Computed values

* Li$_2$TaSbO$_6$ in R3, rhombohedral, ε$_{biax}$ = -1% in the (0001) plane: DFT (LDA) mean atomic volume 10 Å3/atom
* europium zinc arsenide Eu$_2$Zn$_2$As$_3$ in C2/m, monoclinic: PBE+U mean atomic volume 24 Å3/atom; vs lab value: volume = 23.24 Å³/atom (173 K, diffraction)
* zirconium tantalum carbide ZrTa$_6$C$_7$ in R$\bar{3}$m, rhombohedral: DFT-PBEsol lowest optical-branch frequency at the BZ center (negative for an imaginary mode) 71.87 cm^-1
* PdZnAl intermetallic in F$\bar{4}$3m, cubic: DFT-PBE lowest optical-branch frequency at the BZ center (negative for an imaginary mode) 185.1 cm^-1
* face-centered cubic gold: DFT-PBE density of states N(E) averaged over approximately E$_F$ ± 0.2 eV 0.293 states/eV per atom, Fermi-surface average of v$_F$ 13.26 10⁵ m/s, G$_H$ 19.56 GPa, Young's modulus (Voigt–Reuss–Hill average) 56.05 GPa, elastic modulus C$_{11}$ 154.7 GPa, elastic modulus C$_{12}$ 132.1 GPa; vs lab value: shear modulus = 28 GPa (hard), Young's modulus = 80 GPa, C11 = 186 GPa (fcc), C12 = 163.8 GPa (fcc, single crystal, 298 K, adiabatic)
* RuFe$_2$Pt intermetallic in P4/mmm, tetragonal, keeping the RuFe$_2$Ni lattice: DFT-PBEsol computed E$_{gap}$ 0.0 eV
* CdCl2 in R-3m: rev-vdW-DF2 computed smallest direct gap 3.455 eV; vs lab value: band gap = 6.4 eV (single crystal, near-normal-incidence reflectance)
* ordered AlSe$_{0.5}$S$_{0.5}$ in P3m1, trigonal, ε$_{biax}$ = +3% in the (0001) plane: r2SCAN+D3(BJ) a 3.756 angstrom, c lattice constant 31.72 angstrom, density 2.827 g/cm^3, mean nearest-neighbour distance 2.405 angstrom, distance from aluminum to the closest atom in its first coordination shell 2.364 angstrom, maximum first-shell Al–neighbour separation r$_{max}$ 2.572 angstrom
* WNi intermetallic in P4/mmm, tetragonal: DFT-PBEsol density 15.54 g/cm^3, mean nearest-neighbour distance 2.633 angstrom, a 2.643 angstrom, c lattice constant 3.711 angstrom, average Ni-site bond length (14 nearest neighbors) 2.790 angstrom
* SiC$_7$ in P$\bar{4}$3m, cubic: DFT-PBEsol G$_H$ 340.5 GPa, Young's modulus (Voigt–Reuss–Hill average) 770.7 GPa, elastic modulus C$_{11}$ 724.2 GPa, elastic modulus C$_{12}$ 161.1 GPa, elastic modulus C$_{44}$ 386.6 GPa
* rock-salt cesium chloride, at 6 gigapascals: DFT-PBEsol static ε$_r$ 5; vs lab value: CsCl (Pm-3m) at ambient pressure: static permittivity = 7.2 (table mostly at 300 K)
* BiSb$_3$SeTe$_5$ in R3m, rhombohedral: PBEsol0 computed smallest direct gap 0.722 eV
* Re$_2$SSe$_2$Te in P3m1, trigonal: rev-vdW-DF2 E$_{form}$ -0.1 eV atom⁻¹
* Ru$_3$Ir intermetallic in Pmm2, orthorhombic, ε$_{biax}$ = -1.5% in the (010) plane: DFT-r2SCAN computed E$_{gap}$ 0.0 eV
* Sr$_2$Ca$_2$As$_2$O in Cmm2, orthorhombic, ε$_{biax}$ = -2% in the (100) plane: PBE0@PBE computed E$_{gap}$ 2.6 eV
* MoGeSi in I4mm, tetragonal: PET-OMat-S (machine-learned potential) bulk modulus K 175 GPa
* InBPSb in P3m1, trigonal: LAK mean atomic volume 23 Å3/atom
* MoTa2 in P-3m1: PET-OMat-S (machine-learned potential) (remark: without LO-TO splitting) top zone-centre optical mode 189 cm^-1
* KLiH2Te2 in Pm, -0.8% uniaxial strain along [001]: DFT-PBE maximum first-shell Li–neighbour separation r$_{max}$ 2.468 angstrom, avg. transverse strain ε$_T$ 0.164 %
* indium gallium aluminum oxide In$_2$GaAlO$_6$ in P$\bar{6}$m2, hexagonal: LAK (remark: doubtful: it includes the strain energy of another functional's geometry) E$_{form}$ -2.4 eV atom⁻¹
* LiScS2 in P3m1, +1% biaxial strain in the (0001) plane: PBE+D3(BJ) mean atomic volume 21 Å3/atom
* Cr$_2$F$_5$ (chromium(II,III) fluoride) in C2/c, monoclinic, opposite spins on successive (110) layers: vdW-DF2 net magnetic moment μ 0.0 μ_B/atom
* ordered In$_{0.75}$Ga$_{0.25}$Te in P3m1, trigonal: PET-OMAD-S+D3(BJ) (machine-learned potential) elastic modulus C$_{44}$ 13.13 GPa
* tetragonal BaTiO3 in P4mm, +1.5% biaxial strain in the (001) plane, other dimensions held: GW (G₀W₀@PBE) computed E$_{gap}$ 3.2 eV; vs lab value: unstrained BaTiO3 (tetragonal, P4mm): band gap = 3.3 eV
* rutile tin dioxide in P4$_2$/mnm, tetragonal, ε$_{biax}$ = -2% in the (001) plane: GLLB-SC computed E$_{gap}$ 2.8 eV; vs lab value: unstrained SnO2 (P42/mnm): band gap = 3.6 eV (300 K, optical)
* tantalum niobium molybdenum carbide Ta$_2$Nb$_2$MoC$_5$ in R$\bar{3}$m, rhombohedral, ε$_{biax}$ = +2% in the (0001) plane: DFT-PBE density of states N(E) averaged over approximately E$_F$ ± 0.2 eV 0.437 states/eV per atom, elastic strain energy 15.47 meV/atom, average in-plane stress (σ$_{xx}$ + σ$_{yy}$)/2 (tensile > 0) 10.87 GPa
* In$_2$GaP$_2$As in P3m1, trigonal: DFT-PBEsol bulk modulus K 66 GPa
* GeSb$_2$Te$_4$ (GST124) in R$\bar{3}$m, rhombohedral, ε$_{biax}$ = -1% in the (0001) plane: WC mean atomic volume 29 Å3/atom
* cubic SrVO3 in Pm-3m: DFT (LDA) (remark: doubtful) net magnetic moment μ 0.0 μ_B/atom
* Re2Cr in P-3m1: DFT-r2SCAN density of states N(E) averaged over approximately E$_F$ ± 0.2 eV 0.989 states/eV per atom
* ordered Sn$_{0.125}$Si$_{0.875}$ in P3m1, trigonal, ε$_{biax}$ = +2% in the (0001) plane: DFT-r2SCAN mean atomic volume 22 Å3/atom
* Co2PdFe in P21/m, -2.25% biaxial strain in the (001) plane, other dimensions held: DFT-PBEsol density of states N(E) averaged over approximately E$_F$ ± 0.2 eV 1.046 states/eV per atom, spin polarisation of the electronic states near the Fermi level -63.92 %, largest local spin magnetic moment μ$_{spin}$ 2.498 μB, average in-plane stress (σ$_{xx}$ + σ$_{yy}$)/2 (tensile > 0) -11.40 GPa